Calculated properties

* Cu3IrGa8 [No. 221]: PET-OMat-S (machine-learned potential) lowest Γ-point phonon frequency excluding acoustic modes (imaginary reported as negative) 70.18 cm^-1
* ZrTaSi [No. 139]: PET-OMAD-S (machine-learned potential) mean atomic volume 18 Å³/atom
* Hf3NbO8 [No. 65]: HSE06 computed bandgap 0.0 eV
* PtNi2Si [I-4m2]: r2SCAN ρ_calc 11.88 g/cm3, mean nearest-neighbour (NN) spacing 2.538 Å, cell parameter a 3.701 Å, unit-cell parameter c 6.951 Å, mean distance between the silicon site and the 12 closest atoms 2.565 Å
* MoPtGa [No. 65]: HSE06 (remark: doubtful: it relaxed to a cell whose proportions differ from the given one's by over 8%) lowest Γ-point phonon frequency excluding acoustic modes (imaginary reported as negative) -61.01 cm^-1
* MoMnPt4Al2 [No. 99]: PBEsol mean atomic volume 15 Å³/atom
* C4H6 [No. 12], -2.25% biaxial strain parallel to (001): rVV10 strain-induced change in total energy 0.552 meV per atom, average of the two in-plane principal stresses (tension taken as positive) -0.441 GPa
* ZrRuCoAl [No. 216]: r2SCAN bulk modulus B0 193 GPa
* LaAu2CuGa2 [No. 164]: PBEsol average DOS within approximately ±0.2 eV of the Fermi level 0.549 states/eV per atom
* HfCo4Al5 [No. 123]: MACE-MPA-0 (machine-learned potential) mean atomic volume 13 Å³/atom
* Ni3AgSn2Sb [Cm]: HISS mean atomic volume 17 Å³/atom
* Cu3As [Pm-3m]: HSE06 mean atomic volume 24 Å³/atom [lab value: Cu3As (P-3c1): volume 13.48 Å³/atom (diffraction)]
* In2SnO [P63/mmc]: r2SCAN formation energy -0.5 eV/atom
* Sn3Bi2Se3Te3 [No. 12], +1% biaxial strain parallel to (010): r2SCAN mean atomic volume 32 Å³/atom
* LaFe4Al8 [No. 139], -0.75% biaxial strain parallel to (001): SevenNet-l3i5 (machine-learned potential) strain-induced change in total energy 1.242 meV per atom, average of the two in-plane principal stresses (tension taken as positive) -1.714 GPa
* fcc Ar [Fm-3m]: LDA+SOC (remark: doubtful) reciprocal of the direction-averaged inverse hole effective mass 3.411 m0
* Rh7Cd [Fm-3m]: WC mean atomic volume 14 Å³/atom
* Pb2SnI6 [No. 166]: rev-vdW-DF2 computed smallest direct gap 1.915 eV
* Ni4CoSn [No. 12]: r2SCAN computed bandgap 0.0 eV
* Cd3Hg3SSe5 [P3m1]: mTASK electron effective mass m* 0.08 m0
* BeHgZn2Se4 [No. 160], under uniaxial strain of +2% in the [0001] direction: r2SCAN strain averaged over the two transverse directions -0.571 %
* La2NiGa4Ge2 [No. 139]: PBEsol formation energy -0.6 eV/atom
* CaLaCu2Pb2 [No. 164]: HISS average DOS within approximately ±0.2 eV of the Fermi level 0.347 states/eV per atom
* Ti3S4Te2 [No. 164], -1.5% biaxial strain parallel to (0001): HSE06+D3(BJ) computed bandgap 0.0 eV
* MoCo2Ti [I4/mmm]: r2SCAN (remark: doubtful: it includes the strain energy of another functional's geometry) formation energy 0.0 eV/atom
* NbCr3Al2C2 [P3m1], -2% biaxial strain in the (0001) plane: HISS mean atomic volume 11 Å³/atom
* Mg2La3YO8 [No. 38]: MACE-MPA-0 (machine-learned potential) lowest Γ-point phonon frequency excluding acoustic modes (imaginary reported as negative) -173.7 cm^-1
* cubic sodium tantalum oxide [No. 221]: HISS computed bandgap 4.5 eV [lab value: NaTaO3 (perovskite): band gap 4.0 eV (approximate value)]
* TiNbInC [No. 164], lattice parameters set to HfNbInC values: MACE-MPA-0 (machine-learned potential) bulk modulus B0 98 GPa
* NpBr3 [P63/m], +0.8% biaxial strain in the (0001) plane: r2SCAN mean atomic volume 31 Å³/atom [lab value: unstrained NpBr3 (P63/m): volume 29.73 Å³/atom (diffraction)]
* Sn3Cl4Br2 [No. 164]: rev-vdW-DF2 electron effective mass m* 0.56 m0
* Ni2PdAgIn2 [No. 38]: revTPSS average DOS within approximately ±0.2 eV of the Fermi level 0.513 states/eV per atom